Computed values

Q: What does PBEsol give for intermetallic Ca$_{2}$Li$_{4}$Zn$_{3}$Ga in P$\bar{4}$m2?
A: The volume is 19.9 Å³/atom.

Task: estimate the HSE06 result for HfPo in Fm$\bar{3}$m (remark: doubtful: it includes the strain energy of another functional's geometry).
Answer: energy relative to the NiAs type structure 510.8 meV/atom

Task: estimate the v2-sregTM result for NbMo$_{2}$CrN$_{4}$ (niobium molybdenum chromium nitride) in P3m1.
Answer: reflectance at 589 nm 55.84 %, refractive index at 589 nm 2.726, extinction coefficient at 589 nm 3.287, refractive index at 193 nm 2.334 and extinction coefficient at 193 nm 1.730

Q: What does EAM (force field) give for intermetallic Ta$_{3}$Mo$_{5}$ in R32 (remark: without LO-TO splitting)?
A: The highest zone-center phonon is 283 cm-1.

Q: What does r2SCAN give for Na2CaHfTe4 (sodium calcium hafnium telluride) in P2/m ((010)-plane biaxial strain: +1%)?
A: The theoretical band gap is 0.53 eV.

Task: estimate the r2SCAN result for PbNbNO$_{2}$ in P4/mmm.
Answer: volume 13.4 Å³/atom

Task: estimate the r2SCAN result for La6In3PSe2 in C2/m.
Answer: mean distance from the In site to its 6 nearest neighbours 3.275 Å

Q: What does HSE06 give for Rb2AsGeH in P21/m?
A: The theoretical smallest direct gap is 0.885 eV.

Task: estimate the r2SCAN+rVV10 result for ZrMo$_{2}$SnSe$_{8}$ (zirconium molybdenum tin selenide) in P2/m.
Answer: shortest distance from Mo to its first shell of neighbours 2.587 Å and longest distance from Mo to its first shell of neighbours 2.596 Å

Q: What does HSE06 give for AuHg$_{2}$AlSe$_{4}$ (gold mercury aluminum selenide) in I$\bar{4}$2m (remark: doubtful: it includes the strain energy of another functional's geometry)?
A: The formation energy is -0.45 eV/atom.

Task: estimate the B3PW91 result for Sc2MoO6 in I-42m.
Answer: theoretical band gap 4.81 eV

Task: estimate the PBEsol result for Lu$_{2}$Cu$_{2}$S$_{5}$ (lutetium copper sulfide) in P4$_{2}$/m (using the La$_{2}$Cu$_{2}$S$_{5}$ cell parameters).
Answer: mean distance to the nearest neighbour 2.461 Å and mean distance from the Lu site to its 8 nearest neighbours 2.939 Å

Task: estimate the r2SCAN+rVV10 result for Hf$_{2}$ZrTiSe$_{8}$ (hafnium zirconium titanium selenide) in C2/m.
Answer: volume 25.3 Å³/atom

Q: What does SCAN give for Sn$_{2}$ZrPbO$_{6}$ (tin zirconium lead oxide) in P4mm (at 7.5 GPa)?
A: The hole mass (harmonic mean over directions) is 0.706 m_e.

Q: What does SevenNet-l3i5 (machine-learned potential) give for intermetallic Zr$_{2}$CdAl in P4/mmm?
A: The shear modulus (Hill average) is 31.58 GPa, the Young's modulus (Hill average) is 84.90 GPa, the elastic constant C11 is 136.2 GPa, the elastic constant C12 is 70.97 GPa, the elastic constant C13 is 77.82 GPa and the elastic constant C33 is 99.91 GPa.

Task: estimate the mBEEF result for NaCl-type magnesium telluride.
Answer: onset of strong absorption (10 per μm) 2.985 eV, reflectance at 589 nm 25.94 %, refractive index at 589 nm 3.076, extinction coefficient at 589 nm 0.000, refractive index at 193 nm 1.737 and extinction coefficient at 193 nm 2.776

Task: estimate the optB86b-vdW result for intermetallic Mn$_{2}$SnAl in P4/mmm.
Answer: volume 14.7 Å³/atom

Q: What does B1WC give for ScGe$_{2}$BiTe$_{5}$ in P3m1 (-3% biaxial strain in (0001), no Poisson relaxation)?
A: The theoretical smallest direct gap is 1.114 eV.

Q: What does mTASK give for RbMg4Sb3 in P4/mmm (+0.5% uniaxial strain along [001])?
A: The hole mass (harmonic mean over directions) is 0.590 m_e.

Q: What does r2SCAN+SOC give for LuPdAl in Pnma (+3% uniaxial strain along [001], other dimensions held)?
A: The density of states within about 0.4 eV of the Fermi level is 0.437 states/eV per atom.

In experiments on unstrained Bi2O2Se (body-centred tetragonal, I4/mmm), the electron mass is 0.14 m_e (single crystal, in the basal plane, 10 K, ARPES).
Q: What does r2SCAN give for bismuth oxyselenide in I4/mmm (uniaxial strain ε = +1.5% along [100]) (remark: doubtful: the result may have an error that comes from the set-up or the analysis)?
A: The electron effective mass is 0.18 m_e.

Task: estimate the r2SCAN result for Cd3Hg4Se2Te5 in R3m.
Answer: formation energy -0.38 eV/atom

Q: What does PBEsol give for CsK$_{3}$Cl$_{8}$F$_{4}$ in I4/mmm?
A: The electron effective mass is 0.49 m_e.

Q: What does PET-OMat-S (machine-learned potential) give for Tb$_{3}$ZrAs$_{4}$ (terbium zirconium arsenide) in Cmmm?
A: The formation energy is -1.43 eV/atom.

Q: What does r2SCAN give for intermetallic AlW$_{4}$ in I4/m?
A: The volume is 15.6 Å³/atom.

Q: What does PBEsol0 give for thortveitite-type magnesium diarsenate (uniaxial ε_[010] = +2%, ε$_{⊥}$ = 0)?
A: The theoretical smallest direct gap is 5.922 eV and the median energy of the optical transitions is 13.18 eV.

Q: What does r2SCAN give for Ba$_{4}$NiAgO$_{8}$ (barium nickel silver oxide) in Cmmm?
A: The density of states within about 0.4 eV of the Fermi level is 0.614 states/eV per atom, the spin polarisation near the Fermi level is -27.46 % and the largest spin moment on one atom is 0.265 μB.

Task: estimate the vdW-DF3-opt1 result for Sc$_{4}$BiTe$_{3}$ (scandium bismuth telluride) in Pmmm (using the Sc$_{4}$BiSe$_{3}$ cell parameters).
Answer: theoretical band gap 0.00 eV

Q: What does LDA give for Ba$_{3}$GeO$_{5}$ in P$\bar{4}$3m (remark: doubtful)?
A: The hole mass (harmonic mean over directions) is 0.963 m_e.

Task: estimate the MACE-MPA-0 (machine-learned potential) result for CuTa$_{2}$Sb$_{3}$ (copper tantalum antimonide) in P$\bar{4}$m2.
Answer: volume 19.6 Å³/atom

Q: What does PBEsol give for intermetallic PdAu$_{2}$ in Cmcm?
A: The formation energy is -0.09 eV/atom.

Task: estimate the HSE06 result for Cd$_{2}$FeHgTe$_{4}$ (cadmium iron mercury telluride) in Pmm2 (uniaxial strain ε = +0.75% along [010]).
Answer: longest distance from Hg to its first shell of neighbours 2.843 Å and mean transverse strain -0.243 %